DFT results

* Mg$_7$MnO$_8$ (space group P4/mmm), -0.5% strain applied along the [110] axis: r²SCAN magnetic moment 0.31 μB/atom
* Y$_2$FeAu (space group P4/mmm), biaxially strained by +1.5% in the (001) plane, cell otherwise fixed: LDA+SOC (remark: doubtful) magnetic moment 0.21 μB/atom
* MnCoNi$_2$ (space group Pmmm), -1.5% (001) biaxial strain: DFT-LDA magnetic moment 0.00 μB/atom
* Cr$_3$WTi$_2$C$_6$ (space group C2/m): r²SCAN magnetic moment 0.52 μB/atom
* Mn$_2$CoSi (space group F-43m), using the Mn$_2$CoZn cell parameters: SOGGA (remark: doubtful) magnetic moment 0.75 μB/atom
* MnBPb (space group P2$_1$/m), collinear uudd ordering: DFT-LDA magnetic moment 0.00 μB/atom
* BaOsPtO$_6$ (space group P-31c): r²SCAN magnetic moment 0.22 μB/atom
* Fe$_4$Co$_3$Mn (space group Pmmm), using the Fe$_4$Pt$_3$Mn cell parameters: GGA-PBEsol magnetic moment 2.41 μB/atom
* CsTmS$_2$ (space group R-3m), +2% (0001) biaxial strain: AM05 magnetic moment 0.50 μB/atom
* CrGaSe$_3$ (space group P2$_1$/m), AFM stacking of FM (010) layers: r2SCAN+rVV10 magnetic moment 0.00 μB/atom
* ordered V$_3$Al$_{0.5}$Ga$_{0.5}$ (space group P-4m2), -0.5% (001) biaxial strain: GGA-PBEsol magnetic moment 0.13 μB/atom
* Tl$_2$Co$_2$Ga$_2$O$_9$ (space group Pbam): r²SCAN magnetic moment 0.01 μB/atom
* TaNbMn$_2$Cr$_2$ (space group Imm2), using the TaNbV$_2$Cr$_2$ cell parameters: r²SCAN (remark: doubtful) magnetic moment 0.50 μB/atom
* Ba$_3$FeSn$_2$O$_9$ (space group P-3m1), +0.8% strain applied along the [11-20] axis: HSE magnetic moment 0.27 μB/atom
* BaCo$_2$H$_6$ (space group P6/mmm): GGA-PBEsol magnetic moment 0.26 μB/atom
* L10 iron platinum, under an applied pressure of 8 GPa: PBEsol+SOC magnetic moment 1.55 μB/atom; vs measured: FePt (P4/mmm) at ambient pressure: net moment 1.7 μB/atom
* UNi$_2$B$_2$C (space group I4/mmm): DFT-LDA magnetic moment 0.00 μB/atom
* barium manganese arsenide (space group I4/mmm): DFT-LDA magnetic moment 0.00 μB/atom
* Fe$_{13}$Ge$_3$ (space group Pm-3m), -0.75% strain applied along the [110] axis: HSE magnetic moment 2.29 μB/atom
* copper(II) chromate (space group Cmcm), -0.8% strain applied along the [100] axis: HSE magnetic moment 0.17 μB/atom
* PuCoC2 (space group Amm2), +2.25% biaxial strain in the (001) plane: r²SCAN magnetic moment 1.23 μB/atom
* tricobalt phosphide (space group I-4): GGA-PBEsol magnetic moment 0.66 μB/atom
* Ti$_2$VSnSe$_8$ (space group P3m1), using the W$_2$VSnSe$_8$ cell parameters: r2SCAN+rVV10 magnetic moment 0.09 μB/atom
* MnSnSe4 (space group P2/m), spins up-down-up-down: HSE magnetic moment 0.00 μB/atom
* MgWCo4Ga2 (space group P4/mmm): AM05 magnetic moment 0.27 μB/atom
* VPd$_5$Si (space group P4/mmm), using the TiPd$_5$Si cell parameters: GGA-PBEsol magnetic moment 0.19 μB/atom
* TiHf2VO8 (space group C222), +2% biaxial strain in the (100) plane: HSE12 magnetic moment 0.08 μB/atom
* Co$_3$Pd$_5$ (space group P4/mmm): TM magnetic moment 0.94 μB/atom
* Ni$_2$MnFe (space group Pmmm): HSE magnetic moment 2.00 μB/atom
* MoPd2Ag (space group P4/mmm), at 16 GPa: HSE magnetic moment 0.80 μB/atom
* FeNi$_7$B$_4$ (space group Cmm2): AM05 magnetic moment 0.15 μB/atom
* FeCo$_3$B$_4$ (space group Pm), -1.5% strain applied along the [010] axis: GGA-PBEsol magnetic moment 0.11 μB/atom